monoclinic La2MoO6 (space group P21/c), Nb at the Mo position (NbMo), 1 in 4 | r²SCAN | length of lattice vector a: 5.599 Å | lattice parameter b: 6.280 Å | c lattice constant: 9.142 Å | average distance from the impurity site to the 6 nearest atoms: 1.978 Å | ΔV_atom/V_atom: 1.052 %
Ti2WCo3Ge3 (space group Amm2) | PBEsol | length of lattice vector a: 3.668 Å | lattice parameter b: 10.46 Å | c lattice constant: 6.182 Å | D_calc: 9.437 g cm⁻³ | mean nearest-neighbor separation: 2.419 Å | average nearest-neighbor distance around Ge (CN = 9): 2.487 Å
cubic Ba2TiSnO6 (space group Fm-3m), N at the O position (NO), 1 in 24 | r²SCAN | length of lattice vector a: 8.147 Å | average distance from the impurity site to the 2 nearest atoms: 2.048 Å | ΔV_atom/V_atom: 0.552 %
orthorhombic TaPd2 (space group Immm), Mg at the Pd position (MgPd), 1 in 18 | r²SCAN | length of lattice vector a: 2.851 Å | lattice parameter b: 3.893 Å | c lattice constant: 8.449 Å | average distance from the impurity site to the 12 nearest atoms: 2.823 Å | ΔV_atom/V_atom: 0.606 %
stannite Cu2CdGeSe4 (space group I-42m) | r²SCAN | length of lattice vector a: 5.773 Å | c lattice constant: 11.08 Å; vs experiment: a = 5.747 Å (α, stannite type)
Nb2Mn3Pt (space group P63/mmc) | r²SCAN | length of lattice vector a: 4.785 Å | c lattice constant: 8.300 Å
LaNiO2 (space group P4/mmm), Hf substituting for Ni, 1 in 8 | r²SCAN | length of lattice vector a: 3.992 Å | c lattice constant: 3.394 Å | average distance from the impurity site to the 4 nearest atoms: 2.024 Å | ΔV_atom/V_atom: 2.938 %
hexagonal Cu3In (space group P63/mmc) | r²SCAN | length of lattice vector a: 5.483 Å | c lattice constant: 4.273 Å | D_calc: 9.119 g cm⁻³ | mean nearest-neighbor separation: 2.600 Å | average nearest-neighbor distance around Cu (CN = 12): 2.691 Å
triclinic Pb2SnS2Se (space group P1) | HSE06 | length of lattice vector a: 6.003 Å | lattice parameter b: 7.377 Å | c lattice constant: 8.638 Å
YCuS2 (space group P212121), P substituting for S (site 1 of 2), 1 in 16 | r²SCAN | length of lattice vector a: 4.206 Å | lattice parameter b: 6.069 Å | c lattice constant: 12.59 Å | average distance from the impurity site to the 5 nearest atoms: 2.551 Å | ΔV_atom/V_atom: 0.351 %
MgZnSe2 (space group P3m1), P substituting for Se (next to 1 Mg and 3 Zn), 1 in 18 | r²SCAN | length of lattice vector a: 4.087 Å | c lattice constant: 6.727 Å | average distance from the impurity site to the 4 nearest atoms: 2.386 Å | ΔV_atom/V_atom: -0.548 %
triclinic Cs2H2Hg3OI8 (space group P1), Ga at the Hg position (GaHg) (4-fold site), 1 in 6 | r²SCAN (remark: doubtful) | length of lattice vector a: 7.500 Å | lattice parameter b: 7.831 Å | c lattice constant: 11.68 Å | ΔV_atom/V_atom: -1.079 %
monoclinic Pt4S4SeTe3 (space group Cm), P at the S position (PS) (site 1 of 3), 1 in 12 | PBEsol | length of lattice vector a: 10.05 Å | lattice parameter b: 7.553 Å | c lattice constant: 8.222 Å | average distance from the impurity site to the 3 nearest atoms: 2.422 Å | ΔV_atom/V_atom: -1.162 %
monoclinic Ge3Si (space group P21/m), Sb at the Ge position (SbGe) (site 4 of 6), 1 in 24 | r²SCAN | length of lattice vector a: 6.944 Å | lattice parameter b: 3.980 Å | c lattice constant: 13.00 Å | average distance from the impurity site to the 4 nearest atoms: 2.611 Å | ΔV_atom/V_atom: 1.934 %
CuBS2 (space group I-42d), As substituting for Cu, 1 in 10 | r²SCAN | length of lattice vector a: 5.081 Å | c lattice constant: 8.934 Å | ΔV_atom/V_atom: 2.542 %
hexagonal TaNb2VN4 (space group P-6m2), Ti at the vanadium position (Ti_V), 1 in 4 | r²SCAN | length of lattice vector a: 2.913 Å | c lattice constant: 11.28 Å | average distance from the impurity site to the 6 nearest atoms: 2.147 Å | ΔV_atom/V_atom: 0.642 %
monoclinic HfSi2 (space group C2/c), Ag at the Hf position (AgHf), 1 in 10 | r²SCAN | length of lattice vector a: 3.659 Å | lattice parameter b: 14.77 Å | c lattice constant: 3.641 Å | average distance from the impurity site to the 10 nearest atoms: 2.842 Å | ΔV_atom/V_atom: 1.295 %
tetragonal Rh2ZnGe (space group P4/mmm), Co at the Rh position (CoRh), 1 in 16 | r²SCAN | length of lattice vector a: 2.997 Å | c lattice constant: 5.997 Å | average distance from the impurity site to the 14 nearest atoms: 2.741 Å | ΔV_atom/V_atom: -0.811 %
hexagonal Al3As2Sb (space group P63mc) | r²SCAN | length of lattice vector a: 4.120 Å | c lattice constant: 20.40 Å
BaSrGeO4 (space group P21/m), La substituting for Ba, 12.5% La | r²SCAN | length of lattice vector a: 5.834 Å | lattice parameter b: 5.952 Å | c lattice constant: 7.226 Å | average distance from the impurity site to the 8 nearest atoms: 2.716 Å | ΔV_atom/V_atom: -0.381 %
rhombohedral FrTlCl3 (space group R-3) | PBEsol | length of lattice vector a: 7.895 Å | c lattice constant: 18.75 Å
tetragonal YSc2Zn (space group P4mm) | r²SCAN | length of lattice vector a: 3.405 Å | c lattice constant: 8.266 Å
In2TiO5 (space group Cmcm) | r²SCAN | length of lattice vector a: 3.903 Å | lattice parameter b: 10.61 Å | c lattice constant: 10.31 Å
demicheleite-(I) (BiSI) (space group Pnma) | r²SCAN+D3(BJ) | length of lattice vector a: 8.601 Å | lattice parameter b: 4.173 Å | c lattice constant: 10.39 Å; vs experiment: a = 8.513, b = 4.176, c = 10.262 Å (powder X-ray diffraction, on the paper's own axes)